Calculated properties

[HSE12s] TiCuAgF8 in P3m1: calculated Eg = 0.00 eV
[HSE06 hybrid DFT] Nb6Mo5Pt in Immm, (001) face, film 6.8 angstroms in thickness: calculated Eg = 0.00 eV
[SCAN0] ordered CuGa0.5Al0.5Te2 in Fmm2: calculated Eg = 1.83 eV; vs experimental value: CuGa0.5Al0.5Te2 (alloy, I-42d): band gap 1.45 eV (nanostructure)
[r2SCAN meta-GGA] Mg2Y6C in C2/m, (001) face, film 17.1 angstroms in thickness: calculated Eg = 0.00 eV